First-principles data

TaNbRu2 [P4/mmm], -3.6% biaxial strain in the (001) plane | PET-OMat-S (machine-learned potential) | volume 15.6 Å³ per atom
Ga2AlAs2Sb [P3m1, trigonal] | PET-OMat-S (machine-learned potential) | volume 25.7 Å³ per atom
Co2ZrSi2 [I4/mmm], -1% biaxial strain in the (110) plane | SevenNet-l3i5 (machine-learned potential) | volume 13.4 Å³ per atom
lithium hexafluoroaurate (LiAuF6) [R-3, rhombohedral], (0001) in-plane biaxial strain of +0.8% | DFT-PBEsol | volume 12.8 Å³ per atom
K2FeCoSe4 [C2, monoclinic] | MACE-MPA-0 (machine-learned potential) | volume 26.9 Å³ per atom
V4CoAs [P4/mcc] | DFT-PBE | volume 13.5 Å³ per atom
TiMoSi2 [Pmc21] | optB88-vdW | volume 14.6 Å³ per atom
In2GaAlN4 [Pm], +1% biaxial strain in the (010) plane | DFT-PBE | volume 13.6 Å³ per atom
W2Mo2Se3Te5 [Pm, monoclinic], [010] axis strained uniaxially by +0.5% | r²SCAN+rVV10 | volume 24.4 Å³ per atom
Ba2TiSnO6 [P4/mmm, tetragonal], [110] axis strained uniaxially by +1.5% | rigid-ion Morse (force field) | volume 13.5 Å³ per atom
HfW2TiO8 [Pm, monoclinic], 8 GPa | DFT-PBEsol | volume 11.0 Å³ per atom
cubic lead hafnate | DFT-PBE | volume 14.3 Å³ per atom; vs expt.: PbHfO3 (Pbam): volume = 14.12 Å³/atom (diffraction)